{"formula": "O'3-NaNiO2", "sg": "C2/m", "case": "(100) surface, 5.0 Å film", "xc": "DFT-PBEsol", "electron affinity (EA) [eV]": 6.24}
{"formula": "ZnSiN2", "sg": "P3m1", "case": "(11-20)-oriented surface, 4.6 Å thick layer", "xc": "HSE06@PBE", "ionization potential (IP) [eV]": 6.58}
{"formula": "AlAsN2O", "sg": "Cc", "case": "(0 1 0)-oriented surface, 11.6 Å thick layer", "xc": "DFT-PBEsol", "computed band gap [eV]": 2.18}
{"formula": "Al5BP6", "sg": "Cm", "case": "neutral hydrogen interstitial defect (H_i), vs. pure elements, 36 atoms/cell", "xc": "DFT (LDA)", "remark": "doubtful: it includes the strain energy of another functional's geometry", "formation energy [eV]": -0.04}
{"formula": "YTh", "sg": "P4/mmm", "xc": "DFT (LDA)", "electronic density of states near the Fermi level (within about 0.4 eV) [states/eV per atom]": 1.514}
{"formula": "beta-BiI", "sg": "C2/m", "case": "neutral Bi interstitial, 24-atom cell", "xc": "PBE+D3(BJ)", "maximum displacement of a host atom from its unrelaxed position [Å]": 1.465}
{"formula": "HfTiN2", "sg": "P-3m1", "xc": "LAK", "electronic density of states near the Fermi level (within about 0.4 eV) [states/eV per atom]": 0.352}
{"formula": "SnC", "sg": "R3m", "case": "boron replacing carbon (BC) (site 2 of 5), dopant: B, 20%", "xc": "DFT (LDA)", "remark": "doubtful", "total spin moment per cell [Bohr magnetons]": 0.249, "largest on-site spin moment [Bohr magnetons]": 0.085}
{"formula": "Pt4Te7S", "sg": "P3", "case": "Br substituting for Te (site 2 of 3), 1 in 21", "xc": "r2SCAN+D3(BJ)", "unit-cell edge length a [Å]": 7.942, "c-axis length [Å]": 5.311, "average of the 3 shortest interatomic distances from the doping site [Å]": 2.747, "ΔV/V (per-atom volumes) [%]": 0.182}
{"formula": "CdBi2O6", "sg": "Pmn21", "xc": "MACE-MPA-0 (machine-learned potential)", "cell volume per atom [Å³ per atom]": 14.9, "experiment": "CdBi2O6 (P321): volume 13.93 Å³/atom (diffraction)"}
{"formula": "Ca2Au2Pb", "sg": "P4/mbm", "case": "(100) surface, 11.9 Å film", "xc": "revPBE", "remark": "doubtful: it includes the strain energy of another functional's geometry", "surface energy γ [J/m²]": 0.64}
{"formula": "Cd2HgSTe2", "sg": "Imm2", "case": "(010) surface, 6.7 Å film", "xc": "HSE06@PBE", "computed band gap [eV]": 1.47}
{"formula": "SiGe2N4", "sg": "P21/m", "case": "(0 1 0)-oriented surface, 7.6 Å thick layer", "xc": "PBE+D3", "electron affinity (EA) [eV]": 4.92}
{"formula": "Sc2InN3", "sg": "I4/mmm", "case": "(1 1 0)-oriented surface, 4.6 Å thick layer", "xc": "DFT-PBE", "electron affinity (EA) [eV]": 3.09}
{"formula": "ScAlN2", "sg": "P3m1", "case": "(11-20)-oriented surface, 10.0 Å thick layer", "xc": "WC", "ionization potential (IP) [eV]": 4.29}
{"formula": "CoIr2", "sg": "P-3m1", "case": "(0001)-oriented surface, 19.1 Å thick layer", "xc": "DFT-PBEsol", "work function Φ [eV]": 5.54}
{"formula": "hcp Cu", "case": "(10-11)-oriented surface, 9.8 Å thick layer", "xc": "PBEsol+D3(BJ)", "computed band gap [eV]": 0.00, "experiment": "bulk Cu (Fm-3m): band gap 0 eV (a metal, no gap)"}
{"formula": "LaAl2Ge2", "sg": "P-3m1", "case": "antimony replacing germanium (SbGe), 1 in every 12 substituted", "xc": "PET-OMat-S (machine-learned potential)", "substitution energy [eV]": 0.39}
{"formula": "KNaBiNbO6", "sg": "F-43m", "xc": "DFT-r2SCAN", "cell volume per atom [Å³ per atom]": 13.3}
{"formula": "BaNCSCl", "sg": "P21/m", "case": "neutral nitrogen on the carbon site (NC), 30-atom simulation cell", "xc": "DFT-PBEsol", "total spin moment per cell [Bohr magnetons]": 1, "largest on-site spin moment [Bohr magnetons]": 0.277}
{"formula": "Nb2ZrTiO8", "sg": "I4/mmm", "xc": "MACE-MPA-0 (machine-learned potential)", "bulk modulus B_0 [GPa]": 254}
{"formula": "zinc-blende GaN", "sg": "F-43m", "case": "(110) surface, 7.9 Å film", "xc": "DFT-PBEsol", "electron affinity (EA) [eV]": 4.26, "experiment": "GaN (P63mc): electron affinity 4.1 eV"}
{"formula": "HfZr3TiN5", "sg": "R3m", "case": "neutral missing nitrogen atom (VN) (site 1 of 5), 40-atom simulation cell", "xc": "DFT (LDA)", "mean outward NN displacement Δr around the defect [Å]": 0.037, "maximum displacement of a host atom from its unrelaxed position [Å]": 0.038}
{"formula": "ZnSe", "case": "(1 1 0)-oriented surface, 6.1 Å thick layer", "xc": "DFT-HSE06", "computed band gap [eV]": 2.92, "experiment": "bulk ZnSe (F-43m): band gap 2.6 eV (300 K)"}
{"formula": "Al4GeO8", "sg": "C2/m", "case": "(0 0 1)-oriented surface, 22.7 Å thick layer", "xc": "LAK", "ionization potential (IP) [eV]": 6.90}
{"formula": "HfVN2", "sg": "P-6m2", "case": "(11-20)-oriented surface, 8.9 Å thick layer", "xc": "DFT (LDA)", "total magnetic moment per atom [μ_B/atom]": 0.16}
{"formula": "Ni6Ge2P", "sg": "P-62m", "case": "(10-10)-oriented surface, 10.6 Å thick layer", "xc": "DFT-PBEsol", "surface energy γ [J/m²]": 1.87}
{"formula": "Hf2ZrSeS5", "case": "2D slab", "xc": "DFT-PBEsol", "mean NN distance [Å]": 2.539, "thickness between the outermost atoms [Å]": 3.282, "unit-cell edge length a [Å]": 7.259, "lattice constant b [Å]": 9.577, "S–neighbour distance averaged over the 3 closest atoms [Å]": 2.532, "Se–neighbour distance averaged over the 3 closest atoms [Å]": 2.673}
{"formula": "Cd4HgS5", "sg": "R3m", "case": "(11-20) surface, 6.2 Å film", "xc": "DFT-r2SCAN", "electron affinity (EA) [eV]": 4.13}
{"formula": "SrAlSi", "sg": "P-6m2", "case": "indium replacing aluminum (InAl), 1 in every 8 substituted", "xc": "DFT-r2SCAN", "unit-cell edge length a [Å]": 4.278, "c-axis length [Å]": 4.774, "average of the 3 shortest interatomic distances from the doping site [Å]": 2.561, "ΔV/V (per-atom volumes) [%]": 1.213}
{"formula": "Ga2Te5", "sg": "I4/m", "case": "(100) surface, 11.8 Å film", "xc": "DFT-r2SCAN", "ionization potential (IP) [eV]": 5.64}
{"formula": "CuMnSb", "sg": "I-4m2", "case": "neutral manganese on the antimony site (MnSb), 24-atom simulation cell", "xc": "DFT-r2SCAN", "electronic density of states near the Fermi level (within about 0.4 eV) [states/eV per atom]": 0.290, "spin polarization near E_F [%]": -11.10, "total spin moment per cell [Bohr magnetons]": 4.548, "largest on-site spin moment [Bohr magnetons]": 4.119}